Calculated properties

At the r2SCAN level, the (010) surface of TaW3Mo (Fmm2) (6.7 Å film) shows a density of states within about 0.2 eV of the Fermi level of 0.829 states/eV per atom. At the r2SCAN+rVV10+SOC level, a Ga_Si center (site 2 of 4) in ordered Ge0.2Si0.8C (P3m1, no. 156) (1 of 16 replaced) (remark: doubtful) shows a substitution energy of 2.42 eV. According to PBE+D3, Al substituting for Si in orthorhombic MgSiN2 (Pna21) (12.5% Al) (remark: doubtful: the moment doesn't fit the electron count, so bands are partly filled on this k-mesh) has a net spin moment of the cell of 0.573 μB and a largest spin moment on one atom of 0.093 μB. At the r2SCAN+SOC level, the (010) surface of TiTaSi4 (Amm2) (5.3 Å film) (remark: doubtful: it includes the strain energy of another functional's geometry) shows a surface energy of 2.03 J/m². At the PBE level, a (010)-oriented BiSb3SeTe5 surface (Cm, no. 8) (4.3 Å thick layer) shows an ionization potential of 5.00 eV. At the PBE+D3 level, GeCu2O4 (Fddd, no. 70) shows a largest spin moment on one atom of 0.683 μB. As measured, GeCu2O4 (I41/amd) has an ordered moment of 0.89 μB (for Cu, 2 K, neutron powder diffraction). According to LDA, a (11-20)-oriented ordered K0.5Na0.5I surface (R-3m, no. 166) (4.7 Å thick layer) has an ionization potential of 5.48 eV. At the PBEsol level, a (100) slab of gallium aluminum nitride (GaAl2N3) (Cmc2_1, no. 36) (4.7 Å thick layer) shows an electron affinity of 3.68 eV. According to PET-OMat-S (machine-learned potential), ordered In0.6Al0.4P0.2As0.8 (Cm, no. 8) has a bulk modulus of 57 GPa. According to SevenNet-l3i5 (machine-learned potential), a Zn_Al center in thallium aluminum fluoride (TlAlF4) (I4/mcm, no. 140) (1 of 4 replaced) has a substitution energy of 6.17 eV. According to vdW-DF-cx, a Sn_Bi center in a sheet of BiSbS3 (1 of 4 replaced) has a work function of 5.54 eV. At the HSEsol level, a (11-20)-oriented ordered InP0.4As0.2Sb0.4 surface (R3m, no. 160) (4.4 Å thick layer) shows a calculated band gap of 2.04 eV. At the PBEsol level, Li3InCo2O6 (C2/m) shows a transverse speed of sound in a polycrystal of 3.257 km/s and an elastic Debye temperature of 522.8 K. According to PBE, a (11-20)-oriented ordered Cd0.25Zn0.75S0.5Se0.5 surface (P3m1, no. 156) (8.0 Å thick layer) has a surface energy of 0.23 J/m². According to LDA, BaCaHfTiO6 (I-4) has a volume of 12.4 Å³ per atom. According to PBE+D3(BJ), a neutral S vacancy in CuGaSSe (I212121) (32-atom cell, from the pure elements) (remark: doubtful: it includes the strain energy of another functional's geometry) has a defect formation energy of 3.04 eV. According to PBEsol, a (11-20) slab of Ni-Fe compound NiFe (R-3m, no. 166) (7.4 Å thick layer) has a work function of 4.34 eV. At the PW91 level, a (110)-oriented C49 HfSi2 surface (Cmcm, no. 63) (10.7 Å thick layer) (remark: doubtful: it includes the strain energy of another functional's geometry) shows a surface energy of 1.87 J/m². According to r2SCAN+D4, a neutral Sb_P center in ordered Al0.75In0.25P0.25As0.5Sb0.25 (Amm2, no. 38) (supercell size: 32 atoms, reference: pure elements) (remark: doubtful: it includes the strain energy of another functional's geometry) has a defect formation energy of 1.07 eV. According to MACE-MPA-0 (machine-learned potential), Si5C3Sn2 (Cm) has a shear modulus (Hill average) of 24.19 GPa, a Young's modulus (Hill average) of 59.60 GPa, a highest zone-centre vibration of the computed cell of 760.7 cm⁻¹, a Poisson's ratio (Hill average) of 0.232, a longitudinal speed of sound in a polycrystal of 4.146 km/s and a transverse speed of sound in a polycrystal of 2.450 km/s. According to PBE, a (0001)-oriented beta-Si3N4 surface (P6_3/m, no. 176) (4.4 Å thick layer) has an ionization potential of 5.84 eV. According to PBEsol, the (110) surface of TaWMo2 (Fm-3m) (4.5 Å film) has a surface energy of 3.12 J/m². At the PBE level, a (0001)-oriented trigonal Te surface (P3_121, no. 152) (13.9 Å thick layer) shows a distance between the film's outermost nuclei of 11.18 Å. According to PET-OMat-S (machine-learned potential), chromium selenide (Cr3Se4) (C2/m, no. 12) has a volume of 20.1 Å³ per atom. At the r2SCAN level, a neutral Vac_O center (next to 1 W) in tungsten oxide (WO3) (Cmcm, no. 63) (W-rich case, periodic cell with 32 atoms) (remark: doubtful) shows a defect formation energy of 1.47 eV. According to PW91, a (001)-oriented rock-salt PbSe surface (9.2 Å thick layer) has an electron affinity of 3.78 eV. Experimentally, PbSe (Fm-3m) has an electron affinity of 4.2 eV. At the PBE level, Pb substituting for In (site 1 of 4) in In5Al3P7As (Cm) (20% Pb) (remark: doubtful) shows a net spin moment of the cell of 0.225 μB and a largest spin moment on one atom of 0.043 μB. At the PET-OMAD-S (machine-learned potential) level, TaW2Mo (Cmm2) (remark: without LO-TO splitting) shows a top optical phonon of 227 cm⁻¹. At the LDA level, the (001) surface of rutile TiO2 (P42/mnm) (11.7 Å film) shows a mean distance to the nearest neighbour of 1.802 Å, a distance between the film's outermost nuclei of 10.39 Å and a shortest distance between two atoms of 1.762 Å. According to r2SCAN, yttrium aluminum nitride (YAl5N6) (P2/m, no. 10) has an energy of formation of -1.39 eV per atom. According to PBEsol, Mg7ZnS8 (Cmmm) has a calculated widest gap near the Fermi level of 1.817 eV and a calculated gap between filled and empty levels of 1.817 eV. At the MACE-MPA-0 (machine-learned potential) level, hafnium tantalum vanadium carbide (Hf2Ta2VC5) (R3m, no. 160) shows an energy of formation of -0.76 eV per atom.